DFT results

According to QSGW, CdZn2S2Te in P3m1 has a theoretical direct gap E_g,dir of 1.827 eV. According to DD-r2SCANH, ZnCd4S2Se3 in R3m has a theoretical direct gap E_g,dir of 1.963 eV. At the LC-ωPBE level, orthorhombic Au₂BaSiTe₄ in I222, No. 23 shows a theoretical direct gap E_g,dir of 5.243 eV. According to optB88-vdW, cubic SnSrNaK in F4̄3m, No. 216 (same cell size and shape as KNaCaSn) has a theoretical direct gap E_g,dir of 1.010 eV. According to HSE06, HfAuGa in F-43m (+3% biaxial strain in the (001) plane, other dimensions held) has a theoretical direct gap E_g,dir of 1.164 eV. According to LAK, orthorhombic Al₂Ga₂P₂BiSb in Pmm2, No. 25 has a theoretical direct gap E_g,dir of 0.380 eV. At the PBEsol level, monoclinic ZrRb₂Cl₂Br₄ in C2/m, No. 12 (same cell size and shape as Rb₂TiCl₂Br₄) shows a theoretical direct gap E_g,dir of 2.779 eV. According to LDA, rhombohedral Al4C3 in R-3m has a theoretical direct gap E_g,dir of 1.994 eV. At the r²SCAN level, In2GaAlN4 in Pm shows a theoretical direct gap E_g,dir of 0.899 eV. At the HSE06 level, rhombohedral HgCaO₂ in R3̄m, No. 166 (+1.5% strain applied along the [112̄0] axis) shows a theoretical direct gap E_g,dir of 4.302 eV, a total energy per atom referenced to zero strain of 0.772 meV per atom and a uniaxial stress σ (positive in tension) of 1.156 GPa. At the PBEsol level, tetragonal ordered Mg₀.₇₅Zn₀.₂₅Se in P4/mmm, No. 123 shows a theoretical direct gap E_g,dir of 0.742 eV. At the GW (G₀W₀@r2SCAN) level, orthorhombic HfNa₂K₂Te₄ in C222, No. 21 shows a theoretical direct gap E_g,dir of 3.606 eV. According to DD-RSH-CAM, NaBrF2 in P63/mmc (at 4 GPa) has a theoretical direct gap E_g,dir of 5.504 eV. According to evGW@r2SCAN, monoclinic ordered In₀.₅Al₀.₅P₀.₅As₀.₅ in Cm, No. 8 has a theoretical direct gap E_g,dir of 2.113 eV. According to HSE06, trigonal ZnAgLaAs₂ in P3m1, No. 156 has a theoretical direct gap E_g,dir of 0.809 eV. According to HSE06, monoclinic CdLi₂SiSe₂STe in Cm, No. 8 (+2.4% equibiaxial strain in (001), other strain components zero) has a theoretical direct gap E_g,dir of 2.540 eV. At the TPSS level, InAlN2 in P3m1 (-1% biaxial strain in the (11-20) plane) shows a theoretical direct gap E_g,dir of 0.936 eV. As measured, Al0.5In0.5N (alloy, wurtzite, P63mc) has an optical gap of 2.56 eV (film, sputtered on sapphire, degenerate n-type 10^20-10^21 cm-3, Burstein-Moss shifted). At the GLLB-SC level, tetragonal HfBa₂S₄ in I4/mmm, No. 139 (-2.25% equibiaxial strain in (001), other strain components zero) shows a theoretical direct gap E_g,dir of 1.958 eV. At the PBEsol level, trigonal ordered In₀.₂₅Al₀.₇₅Sb₀.₂₅As₀.₇₅ in P3m1, No. 156 (+1.5% equibiaxial strain in (101̄0)) shows a theoretical direct gap E_g,dir of 0.214 eV. At the r²SCAN level, trigonal ordered Zr₀.₅Ti₀.₅SSe in P3m1, No. 156 shows a theoretical direct gap E_g,dir of 0.453 eV. At the HSE06 level, ScHfTaO6 in P42nm shows a theoretical direct gap E_g,dir of 5.191 eV. According to WC, vacancy-ordered double perovskite PbCs₂Cl₆ in Fm3̄m, No. 225 has a theoretical direct gap E_g,dir of 1.367 eV. According to HSE06, trigonal Sc₂YLi₃S₃Te₃ in P31m, No. 157 (+1.6% equibiaxial strain in (101̄0)) has a theoretical direct gap E_g,dir of 2.374 eV, a total energy per atom referenced to zero strain of 3.349 meV per atom and an avg. in-plane stress (+ = tension) of 1.339 GPa. According to r²SCAN, trigonal Al₅GaPAs₅ in P3m1, No. 156 has a theoretical direct gap E_g,dir of 1.770 eV. At the HISS level, orthorhombic HfNa₂Rb₂Te₄ in C222, No. 21 shows a theoretical direct gap E_g,dir of 3.074 eV and a harmonic average of the effective mass of holes over crystal directions of 0.925 m_e. At the HSE06 level, rhombohedral YRb₃Cl₆ in R3̄, No. 148 shows a theoretical direct gap E_g,dir of 6.564 eV, a Voigt–Reuss–Hill shear modulus of 5.43 GPa, a Young's modulus (Voigt–Reuss–Hill average) of 14.39 GPa, an elastic stiffness c11 of 24.65 GPa, an elastic stiffness c12 of 12.73 GPa and an elastic stiffness c13 of 8.59 GPa. According to HSE06, Mg2PN3 in Cmc21 (+1% uniaxial strain along [001]) has a theoretical direct gap E_g,dir of 5.837 eV. According to LDA, tetragonal HgCs₂GeSe₄ in I4̄2m, No. 121 (-1.2% strain applied along the [110] axis) has a theoretical direct gap E_g,dir of 1.602 eV. According to r2SCAN+D3(BJ), trigonal TlSiS₃ in P3̄1m, No. 162 (+1% equibiaxial strain in (0001)) has a theoretical direct gap E_g,dir of 1.127 eV. At the r2SCAN+D3(BJ) level, orthorhombic MgSiN2 in Pna21 shows a theoretical direct gap E_g,dir of 5.178 eV. Experimentally, MgSiN2 (Pna21) has a smallest direct gap of 6.35 eV (film, optical transmittance). According to PBEsol, rhombohedral LaRbO₂ in R3m, No. 160 has a theoretical direct gap E_g,dir of 3.782 eV. According to PBE0, tetragonal Cd₄CsAs₃ in P4/mmm, No. 123 has a theoretical direct gap E_g,dir of 1.312 eV.